Computed values

ordered Zr0.5Ti0.5N (11-20) (R-3m), thickness t = 4.7 Å by PBEsol → workfunction 3.09 eV
ordered W0.5Mo0.5S0.5Se1.5 (Pmn21) by PBE+D3(BJ) → formation energy per atom -0.71 eV/atom
Hg3ZnS2Te2 (Cm) by PET-OMAD-S (machine-learned potential) → formation energy per atom -0.23 eV/atom
ordered In0.8Ga0.2As (Cm), neutral arsenic vacancy (site 2 of 5), vs. pure elements, 30 atoms/cell by PBEsol → formation enthalpy 2.18 eV
wurtzite GaAs (P63mc), (10-10) surface, 7.0 Å film by PBE → conduction band minimum below the vacuum level 3.87 eV; vs measured: GaAs (cubic, F-43m): electron affinity = 4.07 eV
Be2Si2AsP3 (Pm) by PBEsol → near-Fermi-level density of states (DOS, window half-width ≈ 0.4 eV) 0.086 states/eV per atom, BeSiP2–BeSiAs2 mixing energy (R3m endmembers as reference) 14.57 meV atom⁻¹
CrSiTe3 (R-3) by PBE+D3(BJ) → a-axis lattice constant 6.742 angstrom, c lattice constant 19.83 angstrom, volumetric mass density 5.908 g/cm^3, nearest-neighbor distance averaged over all atoms 2.519 angstrom, mean spacing of neighbouring layers 6.611 angstrom; vs measured: a = 6.761, c = 20.665 Å (trigonal layered van der Waals, 300 K, hexagonal setting, synchrotron powder XRD), density = 5.621 g/cm³ (hexagonal, calculated from X-ray cell)
trigonal Te (0001) (P3121), thickness t = 15.9 Å by PET-OMat-S (machine-learned potential) → surface formation energy 0.37 J/m2
ordered WSe0.25S1.75, neutral sulfur vacancy (site 3 of 3) in a sheet, periodic cell with 36 atoms by HSE06@PBE (remark: doubtful) → ionization energy 5.99 eV
ordered Hf0.5Zr0.5N (11-20) (P-6m2), thickness t = 6.3 Å by PBE → nearest-neighbor distance averaged over all atoms 2.137 angstrom, slab thickness between the outermost nuclei 4.742 angstrom, min. internuclear distance 2.067 angstrom
ordered ZrNCl0.75Br0.25, neutral bromine antisite on the chlorine site (site 2 of 2) in a sheet, vs. pure elements, 36 atoms/cell by MACE-MPA-0+D3(BJ) (machine-learned potential) → formation enthalpy 0.33 eV
Ge3O8Zr (Pmmm), neutral germanium vacancy (site 3 of 3), vs. pure elements, 36 atoms/cell by r²SCAN (remark: doubtful: it includes the strain energy of another functional's geometry) → formation enthalpy 10.85 eV